Simulation summary

Q: What does r2SCAN give for Ag2CuMg (#119)?
A: The lattice constant a is 3.959 Å, the lattice constant c is 8.149 Å, the density is 7.894 g/cm³, the mean distance to the nearest neighbour is 2.800 Å and the shortest distance between two atoms is 2.800 Å.

Q: What does r2SCAN give for a substitutional W impurity at the Ta site (next to 2 Nb, 8 Ta and 4 V) in NbTa3V (#12) (doped with 16.7% tungsten)?
A: The lattice constant a is 13.32 Å, the lattice constant b is 4.561 Å, the lattice constant c is 5.606 Å, the mean distance from the doped site to its 14 nearest neighbours is 2.966 Å and the change in volume per atom is -1.526 %.

Task: estimate the r2SCAN result for a substitutional Zn impurity at the Al site (10-fold site) in Al8ScV4 (#139) (1 out of 16).
Answer: lattice constant a 8.964 Å, lattice constant c 5.195 Å, mean distance from the doped site to its 10 nearest neighbours 2.735 Å and change in volume per atom -0.150 %

Task: estimate the r2SCAN result for Bi substituting for Hf (site 2 of 3) in Hf3TiS8 (P2) (1 in 6).
Answer: lattice constant a 5.716 Å, lattice constant b 7.209 Å, lattice constant c 6.366 Å, mean distance from the doped site to its 6 nearest neighbours 2.726 Å and change in volume per atom 2.539 %

Task: estimate the r2SCAN result for a substitutional Zr impurity at the Hf site (6-fold site) in Hf3Ni4Si4 (#71) (1 out of 9).
Answer: lattice constant a 3.828 Å, lattice constant b 6.338 Å, lattice constant c 12.58 Å, mean distance from the doped site to its 6 nearest neighbours 2.721 Å and change in volume per atom 0.235 %

Q: What does PBEsol give for a substitutional Al impurity at the Ni site in NiSbYb half-Heusler (1 out of 8)?
A: The lattice constant a is 6.305 Å, the mean distance from the doped site to its 8 nearest neighbours is 2.836 Å and the change in volume per atom is 2.093 %.

Task: estimate the r2SCAN result for Pt8Zr (#139).
Answer: lattice constant a 8.442 Å, lattice constant c 3.970 Å, density 19.39 g/cm³, mean distance to the nearest neighbour 2.795 Å and shortest distance between two atoms 2.787 Å
Measurements on it find a = 8.413, c = 3.955 Å (polycrystal, X-ray diffraction at room temperature).

Task: estimate the r2SCAN result for O substituting for B (6-fold site) in Ru2B3 (P63/mmc) (1 in 24).
Answer: lattice constant a 2.912 Å, lattice constant c 12.79 Å, mean distance from the doped site to its 6 nearest neighbours 2.210 Å and change in volume per atom 0.447 %